First-principles data

DFT-r2SCAN gives FeAsTe (P21/c) a volume of 18 Å³ per atom.
DFT-HSE06 gives 2H-zinc selenide a lattice thermal conductivity along a at 300 K by the Boltzmann equation in HSE06 of 16.21 W/(m K), a lattice thermal conductivity along b at 300 K by the Boltzmann equation in HSE06 of 16.21 W/(m K), a lattice thermal conductivity along c at 300 K by the Boltzmann equation in HSE06 of 17.11 W/(m K), a free path beyond which half of the heat is carried at 300 K by the Boltzmann equation in HSE06 of 96.2 nm, a mean lattice thermal conductivity with one isotope of each element at 300 K by the Boltzmann equation in HSE06 of 17.52 W/(m K) and a share of the heat-carrying phonons' scattering that is by four-phonon collisions at 300 K by the Boltzmann equation in HSE06 of 16.2 %. In experiments on ZnSe (F-43m), the thermal conductivity is 18 W/(m K) (polycrystal, CVD) and the thermal conductivity is 19 W/(m K) (300 K).
DFT-r2SCAN predicts that AlZr<sub>6</sub>O (No. 148) has a bulk modulus of 114 GPa.
r2SCAN+U with independent particles and r2SCAN+U's gap, at 589 nm predicts that β-copper tetraborate has a birefringence at 589 nm, if that lies below the direct gap of 0.164 and a refractive index at 589 nm, if that lies below the direct gap of 1.89.
r2SCAN+rVV10 predicts that CuMg<sub>2</sub>Ca<sub>2</sub>As<sub>3</sub> (No. 194) has a bulk modulus of 62 GPa.
DFT-r2SCAN predicts that BaAl4 (I4/mmm) has a formation energy of -0.3 eV per atom. When it is measured, the formation enthalpy is -28 kcal/mol, or -0.243 eV/atom (298 K).
DFT-r2SCAN predicts that alpha-hafnium has a formation energy of 0.0 eV per atom.
r2SCAN+rVV10 gives LiZn3GaS5 (P1) a largest acousto-optic figure of merit for longitudinal sound of 1.44 10⁻¹⁵ s³/kg, a largest Brillouin figure n⁷p²/ρv of 94.5 10⁻⁹ m² s/kg, a change of the mean refractive index with pressure of 2.88 10⁻³ per GPa and a largest stress-optic coefficient of 12.8 per TPa.
DFT-r2SCAN predicts that Ti<sub>5</sub>GeSi<sub>2</sub> (No. 140) has a calculated band gap of 0.0 eV.
vdW-DF3-opt2 predicts that PdTe2 (P-3m1) has a density of 8.14 g/cm³, an energy above competing phases of -48 meV/atom and a states at Fermi level of 0.50 per eV per atom. Experiment gives it a density of 8.33 g/cm³ (Cd(OH)2 (C6) type, single crystal, pycnometry).
derived from AMSET without the carriers' screening of phonons (r2SCAN's bands fitted to HSE06's, with spin-orbit coupling), and from the phonons' Boltzmann equation (r2SCAN+rVV10) predicts that Bi<sub>2</sub>SrTe<sub>4</sub> (No. 166) has a peak figure of merit with electrons at 600 K for the lattice scaled from 300 K of 0.171.
DFT-r2SCAN predicts that barium gallate (BaGa<sub>2</sub>O<sub>4</sub>) (No. 11) has a calculated band gap of 3.9 eV.
DFT-r2SCAN predicts that SnHf<sub>3</sub>O<sub>8</sub> (No. 3) has a mean electron effective mass of 1.13 electron masses.
r2SCAN+rVV10 gives Ga<sub>2</sub>Ir (No. 225) a width of the hyperbolic range of photon energy of 0.00 eV, a chroma C* of 7, a lightness L* of 81, a redness a* of 3, a yellowness b* of 6 and a least plasma energy over polarisations of 7.73 eV.
RPBE gives Co<sub>2</sub>FeMn (No. 123) (compare: elements) a volume in RPBE of 11.99 Å³ per atom, a formation energy in RPBE of -0.089 eV per atom and a largest moment on an atom in RPBE of 2.97 μB.
r2SCAN+D4 predicts that Sc<sub>2</sub>SBr<sub>2</sub> (No. 166) has a formation energy of -2.0 eV per atom.
DFT-r2SCAN gives Ir<sub>4</sub>HfMg<sub>3</sub> (No. 229) a volume of 15 Å³ per atom.
Boltzmann equation in the hybrid HSE06 predicts that K2Pt3SnSe6 (P-3m1) (temperature: 300) has a mean lattice thermal conductivity at 300 K by the Boltzmann equation in HSE06 of 1.62 W/(m K), a lattice thermal conductivity in its worst direction at 300 K by the Boltzmann equation in HSE06 of 0.38 W/(m K), a ratio of the best direction's lattice thermal conductivity to the worst's at 300 K by the Boltzmann equation in HSE06 of 5.88, a mean width of the phonons, as a share of their frequency, at 300 K by the Boltzmann equation in HSE06 of 1.79 % and a share of the lattice thermal conductivity that is tunnelling between modes at 300 K by the Boltzmann equation in HSE06 of 6.05 %.
Boltzmann equation in r2SCAN+U, with Ta's mass set to 92.9 gives Ba2CrTaO6 (P63/mmc) (temperature: 300, mass of: Ta, mass: 92.9) (remark: without scattering by spins) a mean lattice thermal conductivity at 300 K by the Boltzmann equation in r2SCAN+U, with one element's mass changed of 5.80 W/(m K), a lattice thermal conductivity in its best direction at 300 K by the Boltzmann equation in r2SCAN+U, with one element's mass changed of 5.92 W/(m K), a lattice thermal conductivity in its worst direction at 300 K by the Boltzmann equation in r2SCAN+U, with one element's mass changed of 5.56 W/(m K), a ratio of the best direction's lattice thermal conductivity to the worst's at 300 K by the Boltzmann equation in r2SCAN+U, with one element's mass changed of 1.06, a mean lattice thermal conductivity with one isotope of each element at 300 K by the Boltzmann equation in r2SCAN+U, with one element's mass changed of 5.86 W/(m K) and a lattice thermal conductivity along a at 300 K by the Boltzmann equation in r2SCAN+U, with one element's mass changed of 5.92 W/(m K).
HSEsol predicts that ordered ZnTe<sub>0.5</sub>S<sub>0.5</sub> (No. 8) has a calculated band gap of 2.1 eV. Measurements on ZnTe0.5S0.5 (alloy) find a band gap of 2.36 eV.
AMSET without the carriers' screening of phonons (r2SCAN's bands fitted to HSE06's, with spin-orbit coupling) predicts that ordered Bi<sub>2</sub>Te<sub>2.5</sub>S<sub>0.5</sub> (No. 166) (temperature: 600, bands: hse06, carriers: holes, doping: 19) has a Seebeck coefficient with 10¹⁹ holes per cm³ at 600 K by AMSET of 27 μV/K, a peak power factor with holes at 600 K by AMSET of 9.5 μW/(cm K²), a peak power factor with holes at 600 K by AMSET along the best axis of 12.6 μW/(cm K²), a ratio of the best axis's peak power factor with holes at 600 K by AMSET to the worst axis's at that doping of 3.5 and a peak figure of merit with holes at 600 K for an assumed lattice of 0.42.
DFT-HSE06 predicts that MgBe2Se3 (Cc) has a calculated least direct gap of 3.85 eV and a calculated band gap with spin-orbit coupling of 3.43 eV.
DFT-r2SCAN predicts that the (010) surface of LiHf2N3 (Cmcm) has a surface energy of 1.4 J/m².
r2SCAN+U predicts that Mn2Te3O8 (C2/c) has a formation energy of -1.5 eV per atom.